Simulation summary

Hf2CuSb3 [P-4m2, tetragonal] | DFT (r2SCAN) | theoretical band gap: 0.00 eV
Na7Sr8Mn8SnH48 [Cm, monoclinic] | DFT (r2SCAN) | volume: 11.2 Å³ per atom
(0 1 0) CuMg2AlSe4 surface [Pmn21, orthorhombic] | r2SCAN+rVV10 | surface energy: 0.58 J/m²
(1 0 0) Ni4Pt5 surface [I4/mmm, tetragonal] | DFT (r2SCAN) | surface energy: 2.03 J/m²
Mn2GeSe4 [Pnma] | r2SCAN+rVV10 | density: 5.13 g/cm³ | energy above competing phases: 0 meV/atom | cohesive energy: 3.77 eV/atom; vs measured: Mn2GeSe4 (orthorhombic): density 5.062 g/cm³ (X-ray density from lattice parameters)
cubic As4O6 | DFT (r2SCAN) | density: 3.71 g/cm³ | energy above competing phases: -117 meV/atom | cohesive energy: 4.08 eV/atom; vs measured: density 3.865 g/cm³ (arsenolite (cubic), 298 K), cohesive energy 4.1007 eV per atom (arsenolite, 0 K)
Ba2Ca2Bi3 [Fdd2, orthorhombic] | r2SCAN+rVV10 | density: 6.29 g/cm³ | energy above competing phases: 80 meV/atom | cohesive energy: 3.42 eV/atom | states at Fermi level: 0.87 per eV per atom
PdAs2O6 [P-31m, trigonal], boron at an interstitial site | DFT (r2SCAN) | binding energy of one added B atom: -0.59 eV | volume that one added B atom takes up: 27.7 Å³ | change of the cell's net moment with one B atom added: 2.97 μB
ordered Mg0.5Hg0.25Zn0.25Se [I-42m, tetragonal] | r2SCAN+rVV10 | volume: 25.7 Å³ per atom
ordered Sb2Se2.25S0.75 [P-1, triclinic], sodium at an interstitial site | the study of a defect (r2SCAN+rVV10, against HSE06's band edges) | defect's formation energy in mid-gap, under the growth that favours it: 0.84 eV | interstitial's formation energy in mid-gap, from its element: -1.35 eV
ordered HgGe0.5Si0.5As2 [I-4, tetragonal] | hybrid DFT (HSE06) (remark: without spin-orbit coupling) | theoretical band gap: 0.10 eV
(1 1 0) α-Ga surface | r2SCAN+rVV10 | surface energy: 0.90 J/m²; vs measured: Ga (Cmce): mean surface energy 0.767 J/m² (283 to 293 K)
Zr6Sn2O [P4/mnc, tetragonal] | DFT (r2SCAN) | theoretical band gap: 0.00 eV
Sc2O2S [P63/mmc, hexagonal] | DFT (r2SCAN) | shear modulus: 75 GPa | Young's modulus: 193 GPa
LiSn4Se5 [I4/m, tetragonal] | DFT (r2SCAN) | bulk modulus: 49 GPa
Nb4CrSi3 [I4/mcm], (321) surface | DFT (r2SCAN) | adsorption energy of whole H2O in r2SCAN: -0.99 eV
VOCl [Pmmn] | r2SCAN+U+rVV10 | volume: 16.4 Å³ per atom; vs measured: volume 16.44 Å³/atom (diffraction)
ordered BeTe0.5Se0.5 [I-42d, tetragonal] | the Wannier-Mott model (on r2SCAN's masses and permittivity) (remark: by the Wannier-Mott model) | theoretical binding energy of the exciton that the optical gap counts: 0.06 eV
SrAg8Ga4 [I4/mmm, tetragonal] | r2SCAN+rVV10 | formation energy: -0.14 eV per atom
Sc3GaO6 [R-3, rhombohedral] | r2SCAN+rVV10 | theoretical band gap: 4.97 eV
Zr3GeN2 [P63/mmc, hexagonal] | DFT (r2SCAN) | shear modulus: 100 GPa | Young's modulus: 257 GPa
ordered Ba0.5Ca0.5O2 [P-1, triclinic] | evGW0 from r2SCAN | least direct gap by evGW0: 6.23 eV
Sr2HgIn3 [Cm, monoclinic] | DFT (r2SCAN) | bulk modulus: 41 GPa
Ba24YSc23O60 [Pm, monoclinic] | hybrid DFT (HSE06) | theoretical band gap: 4.17 eV
(1 -2 1) ordered AgGaTe0.125Se0.875S surface [P1, triclinic] | DFT (r2SCAN) | surface energy: 0.39 J/m²
MgCuSn3 [Cmmm, orthorhombic] | DFT (r2SCAN) | density: 6.08 g/cm³ | energy above competing phases: 246 meV/atom | cohesive energy: 2.94 eV/atom | states at Fermi level: 0.36 per eV per atom
AgCuZnSiTe4 [I-4, tetragonal], neutral vacant copper site, copper chemical potential at its upper limit | r2SCAN+rVV10 | formation energy: 0.09 eV
GaO [Imm2, orthorhombic] | r2SCAN+rVV10 | elongation of the equilibrium shape: 1.07
ordered Bi2Zr0.875Ti0.125O5 [Cm, monoclinic] | r2SCANh | volume: 13.2 Å³ per atom
(2 0 1) Ba15PbO4F24 surface [Cm, monoclinic] | DFT (r2SCAN) | surface energy: 0.37 J/m²
C40 TaSi2 [P6422], dilute W solute | DFT (r2SCAN) | heat of solution of W on Ta's site: -0.64 eV | heat of solution of W on Ta's site at saturation: 0.29 eV | change of volume by one atom of W on Ta's site: -3.2 Å³ | binding energy of W on Ta's site with a vacancy: 0.22 eV
(1 1 -1) Th2Ir2Si surface [C2/c, monoclinic], slab: large | DFT (r2SCAN) | adsorption energy of C by r2SCAN: 1.44 eV | adsorption energy of O by r2SCAN: -2.99 eV | adsorption energy of C less that of O by r2SCAN: 4.429 eV